First-principles data

Formula	Space group	Method	V/N [Å³ per atom]	measured
AuPd4ScGe	P4/mmm	r²SCAN	16.3	-
VTiBr2Cl2	P2/c	r²SCAN+U+rVV10	24.2	-
PbMnO3	Pnma	r²SCAN+U	13.2	-
Sn4PdCs4	P42/nmc	GGA-PBE	45.3	-
TiAlSe3	Pnma	r²SCAN	24.8	-
C14 WBe2	P63/mmc	GGA-PBE	10.5	-
ThCaBr6	Pmma	r²SCAN+rVV10	29.0	-
TmPt4In	F-43m	GGA-PBE	18.4	-
Rh2UB2C	I4/mmm	r²SCAN	12.3	-
K3As2F9	P321	r²SCAN+rVV10	18.1	-
WCl6 (tungsten hexachloride)	Cm	r²SCAN+D4	26.4	WCl6 (R-3): volume = 25.50 Å³/atom (diffraction)
Ir2ThGe2	P4/nmm	r²SCAN	18.4	-